Calculated properties

Calculations on PtAu in P-6m2 with MS2 yield a volume of 15.9 Å³/atom.

Calculations on LaBiTi2O6 in P3m1 (at 2.5 gigapascals) with PBE yield a volume of 13.7 Å³/atom.

With CHGNet 0.3.0 (machine-learned potential), we obtain for Sr2CrReO6 in Fm-3m (+3% isotropic strain within the (111) plane) an energy relative to the unstrained cell of 12.99 meV/atom and a mean in-plane stress, positive in tension of 5.623 GPa.

With PBE, we obtain for La4SbAs3 in Pm-3m a formation energy of -1.46 eV/atom.

Calculations on NaTaN2 in R-3m with TPSS (remark: doubtful: it includes the strain energy of another functional's geometry) yield a formation energy of -0.64 eV/atom.

Calculations on Ca2MgF6 in Immm with PBEsol (remark: doubtful) yield a hole mass (harmonic mean over directions) of 2.098 m_e.

With PBEsol, we obtain for WSiGe in P3212 (-0.75% [0001] uniaxial strain) a lowest optical phonon at the zone centre (negative if imaginary) of 129.2 cm⁻¹.

Calculations on HfNbSi2 in Pmmn with PBE yield a density of states within about 0.2 eV of the Fermi level of 0.434 states/eV per atom.

With MACE-MPA-0 (machine-learned potential), we obtain for ZnHgTe2 in P4/mmm a volume of 27.2 Å³/atom.

With PBE, we obtain for PbBr2 in P42/mnm a hole mass (harmonic mean over directions) of 0.998 m_e.

When unstrained Bi2Se3 (R-3m) is measured, the highest zone-centre phonon is 177.7 cm⁻¹ (4 K, Raman scattering). With GFN1-xTB (tight binding), we obtain for paraguanajuatite (Bi2Se3) (+1% isotropic strain within the (0001) plane) (remark: without LO-TO splitting) a highest zone-center phonon frequency of 205 cm-1.

With PET-OMat-S (machine-learned potential), we obtain for TiMoC in I-4m2 an elastic constant C44 of 51.17 GPa.

Calculations on Au2In2SnSb in P-4m2 with PBEsol yield a lattice constant a of 4.683 Å, a lattice constant c of 6.665 Å, a density of 9.817 g/cm³ and a mean distance to the nearest neighbour of 2.865 Å.

Calculations on Sc2Si2O7 in P21/m (at the lattice parameters of Y2Si2O7) with HSE06 yield a calculated smallest direct gap of 6.031 eV.

Calculations on Sc4GeO8 in C2/m with MACE-MPA-0 (machine-learned potential) yield a volume of 12.3 Å³/atom.

Calculations on CaLa2TiO6 in P21/c (+1.5% uniaxial deformation along [010], cell otherwise fixed) with MACE-MPA-0 (machine-learned potential) yield an energy relative to the unstrained cell of 2.117 meV/atom and a uniaxial stress, positive in tension of 3.237 GPa.

When NaSbTe2 (alloy, Fm-3m) is measured, the band gap is 0.47 eV. Calculations on NaSbTe2 in R-3m with PBEsol yield a calculated band gap of 0.66 eV.

Calculations on BaFe2HfO6 in P4/mmm with MACE-MPA-0 (machine-learned potential) (remark: without LO-TO splitting) yield a highest zone-center phonon frequency of 640 cm-1.

With LDA, we obtain for CrTaNbC3 in I4mm a net magnetic moment of 0.26 μB/atom.

With PBE, we obtain for Co2NiSi6 in Immm (at 15 gigapascals) a density of states within about 0.2 eV of the Fermi level of 0.199 states/eV per atom.

With PBEsol, we obtain for Ta3Nb3Ge2 in R32 (-0.75% [0001] uniaxial strain) a mean transverse strain of 0.278 %.

Calculations on an isolated sheet of BSb (under an in-plane biaxial strain of +1%) with PBEsol yield an ionization energy of 4.61 eV.

With vdW-DF-C09, we obtain for FeB-type TiSi in Pnma a density of states within about 0.2 eV of the Fermi level of 0.291 states/eV per atom.

Calculations on Zn2SSe in P3m1 with Stillinger-Weber (force field) yield a volume of 21.4 Å³/atom.